Computed values

Within PET-OMat-S (machine-learned potential), Pt3Cu in P-6m2, hexagonal is found to have a formation energy from the elements of -0.05 eV/atom.
A nanosheet of Al2NCl (+1.5% biaxial strain in its plane) was studied in HSE06+D3(BJ), where its calculated band gap equals 3.46 eV.
Within GW (G0W0 from PBE), cubic BaSnO3 is found to have a calculated band gap of 1.35 eV. In experiments on it, the band gap is 3.17 eV (cubic perovskite, single crystal, 5 K, optical absorption).
stishovite (SiO2) in P4_2/mnm, tetragonal was studied in PBEsol (remark: doubtful), where its total-energy difference E − E_C2221 equals 60.15 meV atom⁻¹.
cubic LaAlO3 (+3% biaxial strain in the (111) plane) was studied in PET-MAD-S 1.6 (machine-learned potential), where its lowest zone-center optical phonon frequency (negative if imaginary) equals 97.46 cm⁻¹.
Pd5CoGe3 in Amm2 was studied in WC, where its cell volume per atom equals 14.5 Å3/atom.
ZnFeCo4S8 in F-43m, cubic was studied in PBE, where its N(E) within ~0.4 eV of EF equals 0.467 states/eV per atom, its spin polarization P close to the Fermi level equals -37.38 % and its maximum spin magnetic moment on a single atom equals 2.805 Bohr magnetons.
GaAlPSb in R3m, rhombohedral (-1.5% biaxial strain in the (10-10) plane) was studied in PET-OMat-S (machine-learned potential), where its E_strain equals 4.583 meV atom⁻¹ and its avg. in-plane stress (+ = tension) equals -1.948 GPa.
Within PBE, Mg3CO in Cmme (at 16 GPa) is found to have a N(E) within ~0.2 eV of EF of 0.098 states/eV per atom.
orthorhombic GeS in Pnma, orthorhombic was studied in r2SCAN+rVV10 (remark: doubtful: it includes the strain energy of another functional's geometry), where its total-energy difference E − E_Cmcm equals -60.00 meV atom⁻¹.
ordered Ga0.5Al0.5N in Pm, monoclinic was studied in SevenNet-0+D3(BJ) (machine-learned potential), where its formation energy from the elements equals -1.08 eV/atom.
Within MACE-MPA-0 (machine-learned potential), ScCu4In3O8 in C2/m, monoclinic is found to have a formation energy from the elements of -1.57 eV/atom.